{"compound": "AgZn2OH3", "space_group": "P4/mmm", "method": "PBE", "density of electronic states g(E) within roughly 0.2 eV on either side of the Fermi level [states/eV per atom]": 0.112}
{"compound": "TaTi3Si3Ge", "space_group": "Pmm2", "system": "-2.4% biaxial strain in the (001) plane", "method": "AM05", "density of electronic states g(E) within roughly 0.2 eV on either side of the Fermi level [states/eV per atom]": 0.542}
{"compound": "Ta2NbPC2", "space_group": "Pm", "system": "on the lattice of Ta2NbPN2", "method": "r2SCAN", "density of electronic states g(E) within roughly 0.2 eV on either side of the Fermi level [states/eV per atom]": 0.540}
{"compound": "GdLiAl3", "space_group": "I4mm", "system": "on the lattice of GdCuAl3", "method": "PW91", "density of electronic states g(E) within roughly 0.2 eV on either side of the Fermi level [states/eV per atom]": 0.298, "spin polarisation in the vicinity of the Fermi level [%]": -21.91, "largest local spin magnetic moment μ_spin [μ_B]": 7.008}
{"compound": "Ba2TiVS6", "space_group": "P-3m1", "method": "optB88-vdW", "remark": "doubtful", "density of electronic states g(E) within roughly 0.2 eV on either side of the Fermi level [states/eV per atom]": 0.289}
{"compound": "intermetallic CoCuAl2", "space_group": "Fm-3m", "method": "SCAN", "density of electronic states g(E) within roughly 0.2 eV on either side of the Fermi level [states/eV per atom]": 0.529, "average v_F [10⁵ m/s]": 5.435}
{"compound": "vanadium tin sulfide V3SnS8", "system": "2D form", "method": "PBEsol", "remark": "doubtful", "density of electronic states g(E) within roughly 0.2 eV on either side of the Fermi level [states/eV per atom]": 0.552}
{"compound": "Co2Ni2GeSi", "space_group": "P-6m2", "method": "PBE", "density of electronic states g(E) within roughly 0.2 eV on either side of the Fermi level [states/eV per atom]": 0.703, "spin polarisation in the vicinity of the Fermi level [%]": -17.78, "largest local spin magnetic moment μ_spin [μ_B]": 0.349}
{"compound": "InB3N2As2", "space_group": "P3m1", "system": "on the lattice of GaB3N2As2", "method": "rev-vdW-DF2", "density of electronic states g(E) within roughly 0.2 eV on either side of the Fermi level [states/eV per atom]": 0.190}
{"compound": "bct In", "method": "PBE+D3", "density of electronic states g(E) within roughly 0.2 eV on either side of the Fermi level [states/eV per atom]": 0.452, "average v_F [10⁵ m/s]": 14.74, "Voigt–Reuss–Hill shear modulus [GPa]": 4.60, "Hill-averaged Young's modulus [GPa]": 13.27, "elastic modulus C11 [GPa]": 47.24, "elastic modulus C12 [GPa]": 33.61, "lab value": "shear modulus 3.68 GPa (A6), Young's modulus 10.8 GPa (in tension), C11 45.2 GPa (tetragonal, single crystal), C12 40 GPa (single crystal)"}
{"compound": "titanium niobium vanadium nitride Ti2NbVN4", "space_group": "Pmmm", "system": "-2% biaxial strain in the (001) plane", "method": "PBEsol", "density of electronic states g(E) within roughly 0.2 eV on either side of the Fermi level [states/eV per atom]": 0.538, "mean in-plane stress σ_∥ (positive = tensile) [GPa]": -12.45}
{"compound": "hafnium zirconium nitride HfZrN2", "space_group": "C2/m", "method": "r2SCAN+rVV10", "density of electronic states g(E) within roughly 0.2 eV on either side of the Fermi level [states/eV per atom]": 0.233}
{"compound": "intermetallic Fe2Co3Ni3", "space_group": "R-3m", "method": "PW91", "density of electronic states g(E) within roughly 0.2 eV on either side of the Fermi level [states/eV per atom]": 1.385, "spin polarisation in the vicinity of the Fermi level [%]": -78.16, "largest local spin magnetic moment μ_spin [μ_B]": 2.736}
{"compound": "indium gold antimonide In2AuSb", "space_group": "F-43m", "system": "on the lattice of Li2AuSb", "method": "PBE", "density of electronic states g(E) within roughly 0.2 eV on either side of the Fermi level [states/eV per atom]": 0.431, "average v_F [10⁵ m/s]": 9.294}
{"compound": "intermetallic WTa2", "space_group": "I4/mmm", "system": "on the lattice of WMo2", "method": "PW91", "density of electronic states g(E) within roughly 0.2 eV on either side of the Fermi level [states/eV per atom]": 0.836, "average v_F [10⁵ m/s]": 6.010}
{"compound": "Pb2SiC", "space_group": "Pmm2", "system": "-1.2% uniaxial strain along [001]", "method": "rev-vdW-DF2", "density of electronic states g(E) within roughly 0.2 eV on either side of the Fermi level [states/eV per atom]": 0.350, "average v_F [10⁵ m/s]": 8.573, "applied uniaxial stress (σ > 0 for tension) [GPa]": -0.332}
{"compound": "hcp Hf", "space_group": "P6_3/mmc", "system": "+2% uniaxial strain along [11-20], other dimensions held", "method": "LDA", "density of electronic states g(E) within roughly 0.2 eV on either side of the Fermi level [states/eV per atom]": 0.842, "average v_F [10⁵ m/s]": 3.808}
{"compound": "Ta2PdS6", "system": "sheet, +1.6% biaxial strain in its plane", "method": "LDA", "density of electronic states g(E) within roughly 0.2 eV on either side of the Fermi level [states/eV per atom]": 0.158, "ΔE vs. the undeformed cell [meV/atom]": 5.831, "average in-plane stress (tensile positive) [N/m]": 1.819}
{"compound": "CaF2-type NiSi2", "method": "AM05", "density of electronic states g(E) within roughly 0.2 eV on either side of the Fermi level [states/eV per atom]": 0.296, "average v_F [10⁵ m/s]": 6.508}
{"compound": "CaCu5-type GdCu5", "method": "WC", "density of electronic states g(E) within roughly 0.2 eV on either side of the Fermi level [states/eV per atom]": 0.590, "spin polarisation in the vicinity of the Fermi level [%]": 2.32}
{"compound": "A15 Ta3Sb", "method": "PBE", "density of electronic states g(E) within roughly 0.2 eV on either side of the Fermi level [states/eV per atom]": 0.365}
{"compound": "barium iron zirconium oxide BaFe2ZrO6", "space_group": "P4/mmm", "method": "PBE", "density of electronic states g(E) within roughly 0.2 eV on either side of the Fermi level [states/eV per atom]": 0.544, "spin polarisation in the vicinity of the Fermi level [%]": -54.90}
{"compound": "In3N2As", "space_group": "Imm2", "system": "-2% biaxial strain in the (001) plane", "method": "PBEsol", "density of electronic states g(E) within roughly 0.2 eV on either side of the Fermi level [states/eV per atom]": 0.120, "ΔE vs. the undeformed cell [meV/atom]": 5.237, "mean in-plane stress σ_∥ (positive = tensile) [GPa]": -2.196}
{"compound": "antiperovskite Mn3GaC", "method": "LDA", "density of electronic states g(E) within roughly 0.2 eV on either side of the Fermi level [states/eV per atom]": 0.786, "spin polarisation in the vicinity of the Fermi level [%]": -23.56, "largest local spin magnetic moment μ_spin [μ_B]": 1.203, "lab value": "ordered moment 1.8 μB (for Mn, neutron diffraction)"}
{"compound": "NbPI", "space_group": "P-6m2", "system": "+1.5% biaxial strain in the (0001) plane", "method": "PBE+D3(BJ)", "density of electronic states g(E) within roughly 0.2 eV on either side of the Fermi level [states/eV per atom]": 1.086, "ΔE vs. the undeformed cell [meV/atom]": 2.275, "mean in-plane stress σ_∥ (positive = tensile) [GPa]": 0.611}
{"compound": "SnMoSe4", "space_group": "P-6m2", "system": "+2.25% biaxial strain in the (0001) plane, other dimensions held", "method": "LDA", "density of electronic states g(E) within roughly 0.2 eV on either side of the Fermi level [states/eV per atom]": 0.303}
{"compound": "intermetallic LiAg2", "space_group": "P2/m", "system": "+1.5% uniaxial strain along [010]", "method": "revTPSS", "density of electronic states g(E) within roughly 0.2 eV on either side of the Fermi level [states/eV per atom]": 0.254}
{"compound": "hafnium molybdenum nitride HfMoN2", "space_group": "P-3m1", "system": "+2% biaxial strain in the (0001) plane", "method": "r2SCAN", "density of electronic states g(E) within roughly 0.2 eV on either side of the Fermi level [states/eV per atom]": 0.296, "average v_F [10⁵ m/s]": 3.935}
{"compound": "intermetallic Cr2Tl", "space_group": "I4/mmm", "system": "+1% uniaxial strain along [001]", "method": "PBE", "density of electronic states g(E) within roughly 0.2 eV on either side of the Fermi level [states/eV per atom]": 0.975, "average v_F [10⁵ m/s]": 2.897, "ΔE vs. the undeformed cell [meV/atom]": 0.201, "applied uniaxial stress (σ > 0 for tension) [GPa]": 0.519}
{"compound": "RuFeCTe", "space_group": "Pmn2_1", "method": "r2SCAN", "density of electronic states g(E) within roughly 0.2 eV on either side of the Fermi level [states/eV per atom]": 0.610, "largest local spin magnetic moment μ_spin [μ_B]": 2.315}
{"compound": "ScRuCd2", "space_group": "Fm-3m", "system": "on the lattice of ScRuGa2", "method": "PBE", "density of electronic states g(E) within roughly 0.2 eV on either side of the Fermi level [states/eV per atom]": 1.041, "average v_F [10⁵ m/s]": 3.367}
{"compound": "Nb2BO", "space_group": "R-3m", "method": "PBEsol", "density of electronic states g(E) within roughly 0.2 eV on either side of the Fermi level [states/eV per atom]": 0.282, "average v_F [10⁵ m/s]": 7.279}